Crystal; Space group; Case; experimental value; Functional; Result
Ga4Al4N5P3; Pm, #6; -1.5% uniaxial strain along [001]; -; DFT (PBE); "lattice constant a 4.830 Å; lattice constant b 3.437 Å; lattice constant c 13.76 Å; density 3.995 g/cm³; mean distance to the nearest neighbour 2.002 Å; shortest distance from Ga to its first shell of neighbours 1.971 Å"
TiMoAl4; Amm2, #38; +1% biaxial strain in the (010) plane; -; DFT (PBEsol); "lattice constant a 3.992 Å; lattice constant b 3.807 Å; lattice constant c 12.12 Å; density 4.540 g/cm³; mean distance to the nearest neighbour 2.668 Å; shortest distance from Al to its first shell of neighbours 2.649 Å"
Fe2Co3Pt3; P4mm, #99; -; -; DFT (PBEsol); "lattice constant a 3.736 Å; lattice constant c 7.183 Å; density 14.47 g/cm³; mean distance to the nearest neighbour 2.514 Å; shortest distance from Fe to its first shell of neighbours 2.449 Å; longest distance from Fe to its first shell of neighbours 2.784 Å"
Hf4ZrN5; I4/mmm, #139; -; -; DFT (PBEsol); "lattice constant a 3.182 Å; lattice constant c 22.56 Å; density 12.73 g/cm³; mean distance to the nearest neighbour 2.242 Å"
LiZnB2; P-6m2, #187; -; -; DFT (PBE); "lattice constant a 3.872 Å; lattice constant c 3.216 Å; density 3.735 g/cm³; mean distance to the nearest neighbour 1.922 Å; shortest distance from Zn to its first shell of neighbours 2.236 Å; longest distance from Zn to its first shell of neighbours 2.236 Å"
MoS2; -; sheet; -; DFT (PBE); "lattice constant a 3.183 Å; mean distance to the nearest neighbour 2.412 Å; height between the outermost atoms 3.126 Å; shortest distance from S to its first shell of neighbours 2.412 Å; longest distance from S to its first shell of neighbours 2.412 Å"
PbZn4Se5; I4/mmm, #139; -; -; DFT (PBE); "lattice constant a 4.005 Å; lattice constant c 27.22 Å; density 6.569 g/cm³; mean distance to the nearest neighbour 2.627 Å; shortest distance from Pb to its first shell of neighbours 2.832 Å; longest distance from Pb to its first shell of neighbours 2.957 Å"
AuAlSeTe; P3m1; at 2 GPa; -; DFT (PBE); "lattice constant a 4.293 Å; lattice constant c 6.918 Å; density 6.475 g/cm³; mean distance to the nearest neighbour 2.491 Å; mean distance from the Al site to its 4 nearest neighbours 2.638 Å"
SnGe6Si; P3m1, #156; +1.5% uniaxial strain along [0001]; -; DFT (PBEsol); "lattice constant a 4.049 Å; lattice constant c 13.54 Å; density 5.032 g/cm³; mean distance to the nearest neighbour 2.480 Å; shortest distance from Ge to its first shell of neighbours 2.457 Å; longest distance from Ge to its first shell of neighbours 2.573 Å"
In4Se3S; R3m, #160; -1.6% biaxial strain in the (0001) plane; -; PBE+D3(BJ); "lattice constant a 3.959 Å; lattice constant c 49.55 Å; density 5.395 g/cm³; mean distance to the nearest neighbour 2.620 Å; shortest distance from S to its first shell of neighbours 2.554 Å; longest distance from S to its first shell of neighbours 2.554 Å"
Nb2Mo3Co2Si; Ibam, #72; -; -; DFT (PBE); "lattice constant a 9.607 Å; lattice constant b 9.930 Å; lattice constant c 4.916 Å"
NbRh; Pmma; +1% uniaxial strain along [010]; NbRh (Pmma): a = 4.51, b = 2.813, c = 4.808 Å (diffraction, on the paper's own axes); r2SCAN meta-GGA; "lattice constant a 4.557 Å; lattice constant b 2.840 Å; lattice constant c 4.881 Å; density 10.29 g/cm³; mean distance to the nearest neighbour 2.739 Å; shortest distance from Nb to its first shell of neighbours 2.739 Å"
BN; P-6m2; -2.4% biaxial strain in the (0001) plane; "unstrained BN (phase not stated): density = 2.27 g/cm³ (theoretical full density, non-cubic form); unstrained BN (α, hexagonal, P-6m2): a = 2.504, c = 6.661 Å"; rev-vdW-DF2; "lattice constant a 2.450 Å; density 2.451 g/cm³; mean distance to the nearest neighbour 1.415 Å; shortest distance from B to its first shell of neighbours 1.415 Å; longest distance from B to its first shell of neighbours 1.415 Å; strain normal to the (0001) plane -0.153 %"
Te3SeO12; P4/m, #83; at 2.5 GPa; -; DFT (PBEsol); "lattice constant a 5.119 Å; lattice constant c 7.462 Å; density 5.552 g/cm³; mean distance to the nearest neighbour 1.852 Å; shortest distance from Te to its first shell of neighbours 1.865 Å; longest distance from Te to its first shell of neighbours 1.951 Å"
delafossite copper indium oxide; R-3m, #166; +1.5% biaxial strain in the (0001) plane; unstrained CuInO2 (delafossite, R-3m): a = 3.292, c = 17.388 Å; DFT (PBE); "lattice constant a 3.410 Å; lattice constant c 17.31 Å; density 6.013 g/cm³; mean distance to the nearest neighbour 1.939 Å; shortest distance from O to its first shell of neighbours 1.843 Å; longest distance from O to its first shell of neighbours 1.843 Å"
HfZr3N4; P4/mmm, #123; +2.4% biaxial strain in the (001) plane; -; DFT (PBE); "lattice constant a 3.319 Å; lattice constant c 9.057 Å; density 8.460 g/cm³; mean distance to the nearest neighbour 2.253 Å; shortest distance from Hf to its first shell of neighbours 2.232 Å; longest distance from Hf to its first shell of neighbours 2.347 Å"
Sn3Ge3N8; C2; -; -; r2SCAN meta-GGA; "lattice constant a 10.02 Å; lattice constant b 7.194 Å; lattice constant c 7.013 Å; density 6.241 g/cm³; mean distance to the nearest neighbour 1.888 Å; β of the conventional cell 133.8 °"
rubidium-intercalated graphite (RbC8); -; at 8 GPa; RbC8 (KC8 type, Fddd): a = 4.94, c = 22.73 Å (on the paper's own axes); r2SCAN meta-GGA; "lattice constant a 4.908 Å; lattice constant b 8.502 Å; lattice constant c 20.56 Å; density 2.811 g/cm³; mean distance to the nearest neighbour 1.582 Å; shortest distance from Rb to its first shell of neighbours 2.935 Å"
TiSiC2; P63mc, #186; -; -; DFT (PBEsol); "lattice constant a 3.169 Å; lattice constant c 10.64 Å; density 3.589 g/cm³; mean distance to the nearest neighbour 1.928 Å; shortest distance from C to its first shell of neighbours 1.902 Å; longest distance from C to its first shell of neighbours 2.064 Å"
CsAgO; I4/mmm, #139; -; "a = 10.243, c = 6.168 Å; CsAgO (KAgO type, I-4): density = 5.26 g/cm³ (X-ray density)"; DFT (PBEsol); "lattice constant a 10.13 Å; lattice constant c 6.146 Å; density 5.406 g/cm³; mean distance to the nearest neighbour 2.338 Å; shortest distance from Cs to its first shell of neighbours 2.945 Å; longest distance from Cs to its first shell of neighbours 3.081 Å"
WMo2Si6; C222, #21; -2.4% uniaxial strain along [001]; -; r2SCAN meta-GGA; "lattice constant a 4.617 Å; lattice constant b 7.991 Å; lattice constant c 6.431 Å; density 7.618 g/cm³; mean distance to the nearest neighbour 2.515 Å; shortest distance from Si to its first shell of neighbours 2.503 Å"
CaMgH4; P21/m, #11; -1.5% biaxial strain in the (010) plane; -; DFT (PBE); "lattice constant a 5.775 Å; lattice constant b 3.685 Å; lattice constant c 6.018 Å; density 1.803 g/cm³; mean distance to the nearest neighbour 2.002 Å; shortest distance from Mg to its first shell of neighbours 1.903 Å"
Sr2HfSnO6; P4/mmm, #123; at 6 GPa; -; DFT (PBEsol); "lattice constant a 4.051 Å; lattice constant c 8.042 Å; density 7.154 g/cm³; mean distance to the nearest neighbour 2.177 Å; shortest distance from Hf to its first shell of neighbours 2.025 Å; longest distance from Hf to its first shell of neighbours 2.030 Å"
InGa3SeS3; P3m1; -; -; PBE+D3(BJ); "lattice constant a 3.701 Å; lattice constant c 15.77 Å; density 4.430 g/cm³; mean distance to the nearest neighbour 2.426 Å; shortest distance from S to its first shell of neighbours 2.372 Å; longest distance from S to its first shell of neighbours 2.496 Å"